Calculated properties

At the rVV10 level, chalcopyrite AlCuS2 shows a cell volume per atom of 19 A^3/atom. Experimentally, it has a volume of 18.57 Å³/atom (diffraction).

According to r2SCAN meta-GGA, alpha-Bi2O5Se has a cell volume per atom of 16 A^3/atom. When it is measured, the volume is 15.91 Å³/atom (293 K, diffraction).

According to HSEsol, PbFe12O19 [P63/mmc] has a cell volume per atom of 11 A^3/atom. In the lab, it shows a volume of 10.44 Å³/atom (diffraction).

According to optB86b-vdW, InSmBa2Se5 [Cmc2_1] has a cell volume per atom of 30 A^3/atom. Experimentally, it has a volume of 29.67 Å³/atom (153 K, diffraction).

At the revTPSS level, GaCl3 [C2/m] shows a cell volume per atom of 44 A^3/atom. When it is measured, the volume is 29.31 Å³/atom (diffraction).

According to r2SCANh, TlAsS2 [P21/c] has a cell volume per atom of 27 A^3/atom. In the lab, TlAsS2 (P21/c) shows a volume of 25.86 Å³/atom (diffraction).

At the vdW-DF-cx level, D022 VNi3 [I4/mmm] shows a cell volume per atom of 11 A^3/atom. When it is measured, the volume is 11.31 Å³/atom (diffraction).

According to BLYP, L12 Rh3Zr [Pm-3m] has a cell volume per atom of 16 A^3/atom. Measurements on it find a volume of 14.68 Å³/atom (diffraction).

At the HSE06+D3 level, monoclinic B2S3 shows a cell volume per atom of 19 A^3/atom. Measurements on it find a volume of 20.04 Å³/atom (diffraction).

At the LAK level, rock-salt KF shows a cell volume per atom of 18 A^3/atom. When it is measured, the volume is 19.11 Å³/atom (diffraction).

At the PBE0 level, B2 GaRu [Pm-3m] shows a cell volume per atom of 13 A^3/atom. Experiment gives GaRu (Pm-3m) a volume of 13.64 Å³/atom (diffraction).

At the HSEsol level, A15 V3Ge [Pm-3n] shows a cell volume per atom of 13 A^3/atom. Measurements on it find a volume of 13.55 Å³/atom (diffraction).

According to DFT (PBE), Fe2BP3O12 [P63/m] has a cell volume per atom of 12 A^3/atom. As measured, it has a volume of 11.49 Å³/atom (293 K, diffraction).

According to r2SCAN meta-GGA, Bi3O4Cl [C2/c] has a cell volume per atom of 19 A^3/atom. Experiment gives Bi3O4Cl (C2/c) a volume of 18.66 Å³/atom (293 K, diffraction).

At the DFT (PBEsol) level, Cr5B3 [I4/mcm] shows a cell volume per atom of 9 A^3/atom. Measurements on it find a volume of 9.91 Å³/atom (diffraction).

At the optB86b-vdW level, MnCo2Ge [Fm-3m] shows a cell volume per atom of 12 A^3/atom.

At the AM05 level, Sc2CdS4 [Fd-3m] shows a cell volume per atom of 22 A^3/atom.

According to r2SCAN+rVV10, double perovskite WZnBa2O6 has a cell volume per atom of 13 A^3/atom. Experiment gives WZnBa2O6 (Fm-3m) a volume of 13.37 Å³/atom (diffraction).

At the PBE+D3 level, CsErZnTe3 [Cmcm] shows a cell volume per atom of 35 A^3/atom. In experiments on it, the volume is 35.01 Å³/atom (153 K, diffraction).

According to r2SCAN0, RbH3Se2O6 [P2_12_12_1] has a cell volume per atom of 14 A^3/atom. In experiments on RbH3Se2O6 (P212121), the volume is 13.84 Å³/atom (diffraction).

According to DFT (PBEsol), Ag2KSbS4 [I-42m] has a cell volume per atom of 25 A^3/atom. In the lab, it shows a volume of 25.01 Å³/atom (diffraction).

According to B3LYP, CrBaO4 [Pnma] has a cell volume per atom of 16 A^3/atom. When it is measured, the volume is 15.38 Å³/atom (diffraction).

At the r2SCAN meta-GGA level, hexagonal GaPtMn [P6_3/mmc] shows a cell volume per atom of 15 A^3/atom. Experimentally, it has a volume of 15.08 Å³/atom (diffraction).

According to MS2, orthorhombic CaCl2 [Pnnm] has a cell volume per atom of 28 A^3/atom. In the lab, it shows a volume of 28.09 Å³/atom (diffraction).

According to optB88-vdW, Ag2Gd [I4/mmm] has a cell volume per atom of 22 A^3/atom. Experimentally, Ag2Gd (I4/mmm) has a volume of 21.84 Å³/atom (diffraction).

According to HSE06 hybrid DFT, Na6Si3OS8 [P21/c] has a cell volume per atom of 22 A^3/atom.

According to SCAN, scheelite-type CaMoO4 [I41/a] has a cell volume per atom of 13 A^3/atom. As measured, CaMoO4 (I41/a) has a volume of 12.98 Å³/atom (diffraction).

According to vdW-DF-cx, B2 IrZr has a cell volume per atom of 18 A^3/atom. Experimentally, it has a volume of 18.26 Å³/atom (diffraction).

According to DFT-LDA, CaTiSiO5 [C2/c] has a cell volume per atom of 11 A^3/atom. When CaTiSiO5 (C2/c) is measured, the volume is 11.43 Å³/atom (diffraction).

At the r2SCAN+rVV10 level, ferruccite (NaBF4) [Cmcm] shows a cell volume per atom of 11 A^3/atom. Measurements on NaBF4 (Cmcm) find a volume of 12.11 Å³/atom (diffraction).

According to DFT (PBEsol), rock-salt TaC [Fm-3m] has a cell volume per atom of 11 A^3/atom. In the lab, TaC (Fm-3m) shows a volume of 11.04 Å³/atom (diffraction).

According to HSE06 hybrid DFT, RuIn3 [P42/mnm] has a cell volume per atom of 22 A^3/atom.